Calculated properties

compound, symmetry, system, functional, result, experimental value
orthorhombic CaPtGe, Pnma, -, PBE, density 8.49 g/cc; formation energy with respect to competing phases -51 meV per atom; energy of cohesion 4.63 eV per atom; DOS at the Fermi level 0.45 per eV per atom, -
tetragonal NaIrP, P4/nmm, -, r2SCAN, K0 77 GPa, -
trigonal BiPoCl, P3m1, -, r2SCAN+rVV10, net magnetic moment μ 0.0 μB/atom, -
Sc2NiIr5B, I4mm, -, r2SCAN, volume 14 Å³/atom, -
tetragonal CdMn2O4, I4_1/a, -, PBE, net magnetic moment μ 0.0 μB/atom, -
monoclinic TiP2O6, P2_1/c, -, r2SCAN+rVV10, density 3.00 g/cc; formation energy with respect to competing phases 37 meV per atom; energy of cohesion 5.85 eV per atom, -
orthorhombic Na3MoO3N, Pmn2_1, -, r2SCAN, net magnetic moment μ 0.0 μB/atom, -
NaNiF3, Pm-3m, -, r2SCAN+rVV10, "maximum on-site magnetic moment 1.66 μB; μ_0M_s 0.00 T; lowest energy among non-FM spin configurations, referenced to FM -135 meV per magnetic atom", "NaNiF3 (orthorhombic, Pnma): ordered moment = 2 μB (for Ni, 4.2 K); NaNiF3 (phase not stated): saturation moment per atom = 0.0118 μB (in a saturating field, 77 K, weak ferromagnetic moment of canted antiferromagnet)"
tetragonal Mn3Fe, P4/mmm, -, r2SCAN, E_f 0.0 eV per atom, -
rocksalt CoO, -, kelvin: 600, PBEsol+DMFT on the frontier bands at 600 K, z component of the instantaneous local moment in frontier-band DMFT 2.98 μB, -
cubic Li3Sb, -, -, PBE, calculated lowest direct bandgap 2.29 eV, "Li3Sb (Fm-3m): smallest direct gap = 3.1 eV (film, optical)"
Bi2TaO4F3, Cm, -, r2SCAN+D4, calculated band gap 2.6 eV, -
calcite-type CrBO3, -, -, HSE06, calculated lowest direct bandgap 4.70 eV, -
B2 MgRh, -, -, r2SCAN, density 7.16 g/cc; energy of cohesion 4.04 eV per atom; DOS at the Fermi level 0.449 per eV per atom, -
Li5Be4N3, R-3m, -, r2SCAN, volume 11 Å³/atom, -
orthorhombic SiC, Pmn2_1, -, PBE, E_f -0.2 eV per atom, "SiC (cubic, beta, F-43m): formation enthalpy = -0.338 eV/atom (298.15 K)"
tetragonal Ca4MnO5, I4/m, -, r2SCAN+U, density 3.72 g/cc; formation energy with respect to competing phases 16 meV per atom, -
monoclinic Ca2LuF7, C2/c, -, r2SCAN, net magnetic moment μ 0.0 μB/atom, -
monoclinic PtGa2I8, C2/m, -, rev-vdW-DF2, E_f -0.3 eV per atom, -
orthorhombic GeS, Pnma, -, r2SCAN+rVV10, density 4.15 g/cc; formation energy with respect to competing phases 28 meV per atom; energy of cohesion 3.84 eV per atom, "density = 4.24 g/cm³ (orthorhombic), cohesive energy = 715 kJ/mol, or 3.71 eV per atom (heats of formation)"
tetragonal LaCuOSe, P4/nmm, -, r2SCAN, density 6.81 g/cc; formation energy with respect to competing phases -41 meV per atom; energy of cohesion 5.52 eV per atom, -
triclinic Cs4Mo2O7(O2), P1, -, r2SCAN+U, E_f -2.0 eV per atom, -
Mn5O8, C2/m, -, HSE06, "maximum on-site magnetic moment 4.13 μB; μ_0M_s 0.00 T; lowest energy among non-FM spin configurations, referenced to FM -17 meV per magnetic atom", "ordered moment = 3.8 μB (for Mn, give or take 0.2, the largest of three sites, at 9 K, by neutron diffraction, on a powder)"
cubic ordered Rb0.25K0.75Cl, Pm-3m, -, r2SCAN+rVV10, net magnetic moment μ 0.0 μB/atom, -